DFT results

Crystal  Symmetry  Case  Theory  Average volume per atom [Å³/atom]  measured
WGaSn  P4/nmm  -  r2SCAN  18.0  -
Ti3MnO8  P2/m  -  r²SCAN+U  11.7  -
zinc perrhenate  P-3m1  -  r2SCAN  16.3  -
V2MoC3  C2/m  -  r2SCAN  9.4  -
In4Ag3O8  P2/m  -  r2SCAN  15.5  -
TaLiB3  R-3m  -  r2SCAN  10.3  -
Mg3CaS4  Pmn21  -  HSE06  24.5  -
Zn3Ir3Ni2  P4/mmm  -  r2SCAN  12.8  -
SrZnAsF  R-3m  -  r²SCAN+rVV10  19.8  -
GaTl2Hf3B3  P321  -  PBEsol  15.9  -
BaVO2(PO4)  P21/c  -  r2SCAN  13.8  volume = 13.70 Å³/atom (diffraction)
La3Cu3P4  C2/m  no spin  r2SCAN  20.7  -